DFT results

PET-OMAD-S (machine-learned potential) predicts that ZnPbSTe [R3m] has a K_0 of 56 GPa.
GGA-PBE gives LiPt₂Sn [P6₃/mmc] ((0001)-plane biaxial strain: +0.75%) a volume of 18.2 Å³/atom.
r2SCAN meta-GGA predicts that InBSH₄ [F4̄3m] has a DOS near E_F (about ±0.2 eV) of 0.072 states/eV per atom.
GGA-PBEsol gives NaAgClBr [R3m] a volume of 22.7 Å³/atom.
DFT-LDA predicts that CdZn₄S₅ [R3m] ((0001)-plane biaxial strain: +2.4%) has a calculated smallest direct gap of 1.397 eV. Experiment gives CdZn4S5 (alloy, F-43m) a band gap of 3.25 eV (film, 190 nm, optical absorption).
GGA-PBEsol gives face-centered cubic scandium a volume of 23.6 Å³/atom. Experiment gives Sc (Fm-3m) a volume of 23.41 Å³/atom (diffraction).
GGA-PBEsol gives B2 CoGa [Pm-3m] (-0.8% uniaxial strain along [111]) a volume of 11.6 Å³/atom. Experimentally, unstrained CoGa (Pm-3m) has a volume of 11.98 Å³/atom (diffraction).
MACE-MPA-0 (machine-learned potential) predicts that Au3Cu5Sb8 [P-3m1] (-2% biaxial strain in the (0001) plane) has a volume of 21.3 Å³/atom.
PET-OMat-S (machine-learned potential) gives Fe6AlPN2 [I-42m] a volume of 10.2 Å³/atom.
r2SCAN meta-GGA gives Ge₃C₂S₂ [P3] ((0001)-plane biaxial strain: +3%) a (0001) out-of-plane strain of -0.165 %.
GGA-PBE predicts that Pb₂SbI [P3m1] has an E_f of -0.28 eV/atom.
SevenNet-l3i5 (machine-learned potential) predicts that AgNiAl [R3m] (remark: without LO-TO splitting) has a highest-frequency Γ mode without LO–TO splitting of 380 cm^-1.
GGA-PBEsol gives NbV3O8 [P2/m] a total magnetic moment per atom of 0.33 μB/atom.
GGA-PBEsol gives In₃Cu₅O₄ [Cm] (remark: doubtful) an E_f of -0.46 eV/atom.
PBE+D3(BJ) gives TaWMo2S8 [Imm2] (+1.2% biaxial strain in the (010) plane) a DOS near E_F (about ±0.4 eV) of 0.214 states/eV per atom, a strain-induced change in total energy of 4.387 meV/atom and an average in-plane stress (tensile positive) of 3.220 GPa.
PBE0@PBE gives Si₃Ge₅ [P4̄3m] ((001)-plane biaxial strain: +1%) a calculated VBM–CBM gap of 1.29 eV.
GFN1-xTB (tight binding) predicts that an atomically thin sheet of MoW₃Se₈ (in-plane ε_xx = ε_yy = +3%) has a strain-induced change in total energy of 19.35 meV/atom and an average in-plane stress σ_2D (+ tensile, − compressive) of 3.106 N/m.
r2SCAN meta-GGA predicts that HfMoN₂ [P6̄m2] ((0001)-plane biaxial strain: +2%) has a volume of 11.0 Å³/atom.
GGA-PBE gives Zr₂NbO₆ [P3̄m1] ((0001)-plane biaxial strain: +3%) (remark: doubtful) a strain-induced change in total energy of 14.88 meV/atom.
GGA-PBEsol gives Pb₄SeTe₃ [R3̄m] a calculated VBM–CBM gap of 0.54 eV.
GGA-PBE gives WTi₃Se₅Te₃ [P3m1] (remark: doubtful: it includes the strain energy of another functional's geometry) an E_f of -0.71 eV/atom.
PET-MAD-S 1.6+D3(BJ) (machine-learned potential) predicts that Sc₂YAl₂N₅ [C2/m] has an arithmetic mean of the Voigt and Reuss shear moduli of 140.1 GPa and an E_VRH of 340.4 GPa.
PBE+D3(BJ) predicts that MoReS₄ [P6̄m2] (at 4 GPa) has a unit cell dimension a of 3.095 Å, a c of 11.56 Å, a density of 7.104 g/cm3, an average nearest-neighbour interatomic distance of 2.387 Å, a shortest Re–neighbor distance in the first coordination shell of 2.389 Å and a distance from Re to its farthest first-shell neighbor of 2.389 Å.
PBE+D3(BJ) gives In4TeSeS2 [P3m1] (remark: without LO-TO splitting) a highest-frequency Γ mode without LO–TO splitting of 260 cm^-1.
GGA-PBE gives Fe₂Co₂N [P4/mmm] ((001)-plane biaxial strain: -1.2%) a unit cell dimension a of 3.738 Å, a c of 3.712 Å, a density of 7.796 g/cm3, an average nearest-neighbour interatomic distance of 2.017 Å, a shortest Co–neighbor distance in the first coordination shell of 1.856 Å and a distance from Co to its farthest first-shell neighbor of 2.643 Å.
GGA-PBE gives RuCoPdNi [Pmmm] a total magnetic moment per atom of 1.03 μB/atom.
GGA-PBE gives GeSnC₂ [R3m] (+1.6% uniaxial deformation along [0001]) an average transverse strain of -0.147 %.
HSE06@PBE predicts that rock-salt NaCl [Fm3̄m] (-1% uniaxial deformation along [001]) has a calculated smallest direct gap of 6.518 eV. In the lab, unstrained NaCl (NaCl structure, Fm-3m) shows a band gap of 8.6 eV.
GGA-PBEsol predicts that B2 potassium iodide ((110)-plane biaxial strain: +1.6%) has an effective mass of electrons of 0.28 m₀. When unstrained KI (Fm-3m) is measured, the electron mass is 0.4 m_e (band mass, cyclotron resonance).
PET-OMat-S (machine-learned potential) predicts that Ga₄AlNP₄ [R3m] has a K_0 of 85 GPa.
GGA-PBEsol predicts that tetragonal barium metatitanate [P4mm] (at 2 GPa) has a minimum optical phonon frequency ω_min at the Γ point (imaginary modes negative) of -105.7 cm^-1.
HSEsol gives WCrO₆ [Pm] a calculated VBM–CBM gap of 3.06 eV.